First-principles data

Crystal & Symmetry & Case & Method & Remark & Result & observed \\
\hline
NaNbO2S & P4/mmm & at 5 GPa & DFT (PBEsol) & doubtful & m_e* 0.23 m0 & - \\
PtGe & P-3m1 & - & PET-MAD-S 1.6 (machine-learned potential) & - & E_f -0.15 eV/atom & PtGe (Pnma): formation enthalpy = -90.79 kJ/mol (direct synthesis calorimetry) \\
HfZrTiN3 (hafnium zirconium titanium nitride) & P3m1 & - & DFT (PBEsol) & - & mean density of states in a window of roughly ±0.4 eV centred on E_F 0.336 states/eV per atom & - \\
layered LiNiO2 & R-3m & - & DFT (PBEsol) & doubtful: the average over energy may be far from the value at the Fermi level itself, and can even change the other way & mean density of states in a window of roughly ±0.2 eV centred on E_F 0.607 states/eV per atom & - \\
Li4C2PN3 & Amm2 & -1.2% uniaxial strain along [001] & PET-OMAD-S (machine-learned potential) & - & atomic volume 14.3 Å³ per atom & - \\
AlGaN2 (aluminum gallium nitride) & R-3m & - & DFT (PBE) & - & m_e* 0.32 m0 & - \\
Cd2AsI & P3m1 & - & PET-OMat-S+D3(BJ) (machine-learned potential) & - & G_VRH 8.72 GPa; polycrystalline Young's modulus (Hill) 23.67 GPa; elastic stiffness constant C11 59.67 GPa; elastic stiffness constant C12 35.20 GPa; elastic stiffness constant C13 9.53 GPa; elastic stiffness constant C33 37.32 GPa & - \\
LaLu5Al2O12 (lanthanum lutetium aluminum oxide) & Cm & - & DFT (PBEsol) & - & m_e* 0.39 m0 & - \\